Calculated properties

At the r2SCAN+rVV10 level, monoclinic BaSe2 in C2/c shows a mean atomic volume of 33.0 A^3/atom. In experiments on it, the volume is 33.10 Å³/atom (diffraction). According to r2SCANh, rhombohedral NaIBr2 in R-3m has a mean atomic volume of 37.1 A^3/atom. According to r2SCAN+rVV10, cubic In2SiF6 in Fm-3m has a mean atomic volume of 16.1 A^3/atom. At the r2SCAN+rVV10 level, HgCd3Se4 in C2/m shows a mean atomic volume of 26.6 A^3/atom.